DFT results

At the r2SCAN level, zinc selenide shows a calculated Eg (direct) of 1.865 eV. In experiments on it, the band gap is 2.67 eV (zincblende).
According to AM05, ScGa2Y3N6 (space group Cm) has a calculated Eg (direct) of 1.812 eV.
According to PBE0, the yttrium scandium nitride YSc2N3 (space group C2/m, #12) has a calculated Eg (direct) of 2.400 eV.
According to PBE, SnSi7C8 (space group P3m1) has a calculated Eg (direct) of 2.424 eV.
According to LDA, copper diphosphide (space group P21/c, #14) (under biaxial strain of +0.5% in the (010) plane) has a calculated Eg (direct) of 0.821 eV.
At the HSE06 level, brannerite-type zinc metavanadate (pressurized to 8 GPa) shows a calculated Eg (direct) of 3.503 eV. As measured, ZnV2O6 (C2/m) at ambient pressure has a smallest direct gap of 2.6 eV (powder, diffuse reflectance).
According to HSE06@PBE, zinc-blende CdS (space group F-43m) has a calculated Eg (direct) of 2.039 eV. Measurements on it find a band gap of 2.37 eV (zincblende).
At the PBE0@PBE level, the potassium barium hydride KBaH3 (space group Pm-3m, #221) shows a calculated Eg (direct) of 3.544 eV.